Compound & Space group & System & Functional & Result & experiment \\
\hline
MgTi₃Cu₄ & R3̄m, rhombohedral & - & SevenNet-0 (machine-learned potential) & bulk elastic modulus 100 GPa & - \\
C11b Cr2Al & I4/mmm & -1% uniaxial strain along [100] & HSE & average DOS within approximately ±0.2 eV of the Fermi level 0.469 states/eV per atom; mean magnitude of the group velocity on the Fermi surface 4.869 10⁵ m/s & - \\
In₃GaSe₃S & Cm, monoclinic & (100) in-plane biaxial strain of +2%, no out-of-plane cell relaxation & r²SCAN+D3(BJ) & me* 0.13 m₀ & - \\
Nb2CoNiSi2 & R-3m & - & r²SCAN & average DOS within approximately ±0.2 eV of the Fermi level 0.749 states/eV per atom & - \\
CaV₂O₆ (calcium metavanadate) & P4/mmm, tetragonal & - & r²SCAN & formation energy -2.68 eV/atom & CaV2O6 (C2/m): formation enthalpy -2329 kJ/mol (298 K, Kubaschewski's thermochemical tables) \\
MgZr2Pt9 & P4/mmm & -1% biaxial strain in the (110) plane & HSE & calculated Eg 0.00 eV & - \\
SrVF₆ & Fm3̄m, cubic & - & r²SCAN+SOC & net magnetization 0.12 μB per atom & - \\
VFe & P4/nmm, tetragonal & - & LDA+SOC & net magnetization 0.71 μB per atom & VFe (CuZn type, Pm-3m): saturation moment per atom 0.49 μB (0 K, ordered state) \\